At the r2SCAN level, NaVTeO6 in #4 shows a density of 4.56 g/cm³, an energy above competing phases of 89 meV/atom and a cohesive energy of 4.51 eV/atom.
According to r2SCAN+rVV10, Cu2Cr5Se8 in #164 has a net moment of 1.1 μB/atom.
At the r2SCAN level, MgAuF7 in Imma shows a density of 4.45 g/cm³, an energy above competing phases of -34 meV/atom and a cohesive energy of 3.19 eV/atom.
Measurements on TiO2 (phase not stated) find a band gap of 3.2 eV (bulk). According to HSE06, TiO2 in I4/mmm has a theoretical band gap of 5.0 eV.
At the HSE06 level, Na2LuAuCl6 in #14 shows a theoretical band gap of 5.1 eV.
At the r2SCAN+rVV10 level, K2CrP2 in #72 shows a density of 2.40 g/cm³, an energy above competing phases of 27 meV/atom and a cohesive energy of 3.02 eV/atom.
At the r2SCAN level, CoRuAs4 in C2/m shows a ratio of the density of states at the Fermi level to its mean on the emptier side of 0.13 and a mean density of states on the emptier side of 0.34 per eV per atom.
At the r2SCAN level, Cs2AgCuO2 in #69 shows a net moment of 0.0 μB/atom.
At the r2SCAN level, LiNi3 in #194 shows an energy of formation of 0.1 eV/atom.
Experimentally, TlSe (I4/mcm) has a volume of 28.02 Å³/atom (diffraction). According to r2SCAN+rVV10, tetragonal TlSe in I4/mcm has a volume of 28 Å³/atom.
At the PBE level, YCuOSe in #129 shows an energy of formation of -2.0 eV/atom.
At the PBE level, Rb2LiVS4 in Fddd shows a density of 2.53 g/cm³, an energy above competing phases of -29 meV/atom and a cohesive energy of 3.81 eV/atom.
According to r2SCAN+rVV10, LiEuInS3 in #63 has a volume of 20 Å³/atom.
According to r2SCAN+rVV10, AgCoP2Se6 in #15 has a theoretical band gap of 0.9 eV.
According to r2SCAN, Os8In2P in #123 has a largest atomic moment of 1.03 μB, a magnetisation of 0.00 T, a size of the spin polarisation at Fermi level of 0.0 % and a lead of parallel spins over the best other order of -10 meV per magnetic atom.
According to r2SCAN+rVV10, Th2N2Po in #139 has a volume of 23 Å³/atom.
According to r2SCAN, Pa3Au in #66 (spin-unpolarized) has an energy of formation of 0.0 eV/atom.
At the r2SCAN level, La2H2Se in #164 shows a density of 5.80 g/cm³, an energy above competing phases of -21 meV/atom, a cohesive energy of 4.38 eV/atom and a states at Fermi level of 0.19 per eV per atom.
According to r2SCAN, LaNiSiN in P4/nmm has a net moment of 0.0 μB/atom.
At the r2SCAN level, HfZrFe2H6 in #38 shows a net moment of 0.0 μB/atom.
At the r2SCAN level, NiMn2Cr2O8 in #12 shows a theoretical least direct gap of 0.74 eV.
At the PBE level, BaCuF4 in R-3 shows an energy of formation of -2.7 eV/atom.
At the r2SCAN+rVV10 level, RbRu2O4F3 in C2 shows a largest altermagnetic splitting of 0.36 eV, a mean altermagnetic splitting of 0.112 eV and a lead of the best altermagnetic order over the best other of -0.1 meV per magnetic atom.
According to PBE, Cs2MnI4 in #11 has a net moment of 0.0 μB/atom.
According to r2SCAN, NaAcTi2O6 in #225 has a shear modulus of 113.6 GPa and a Young's modulus of 286 GPa.
At the PBEsol level, VFeSb in P63/mmc shows a theoretical band gap of 0.0 eV.
At the r2SCAN level, BaRh4Ge4 in #87 shows a volume of 19 Å³/atom.
At the r2SCAN level, BaZr(BO3)2 in P21/m shows a net moment of 0.0 μB/atom.
At the r2SCAN level, InAsF6 in R-3m shows a net moment of 0.0 μB/atom.
At the r2SCAN level, Sc3TiCu2Si3 in #38 shows a largest atomic moment of 1.16 μB, a magnetisation of 0.23 T, a size of the spin polarisation at Fermi level of 1 % and a lead of parallel spins over the best other order of 34 meV per magnetic atom.
In the lab, Sb2O3 (β, cubic, Fd-3m) shows a formation enthalpy of -1.49 eV/atom. According to r2SCAN, antimony trioxide in #92 has an energy of formation of -1.4 eV/atom.
According to r2SCAN+rVV10, Ba4CdS5 in #166 has a volume of 30 Å³/atom.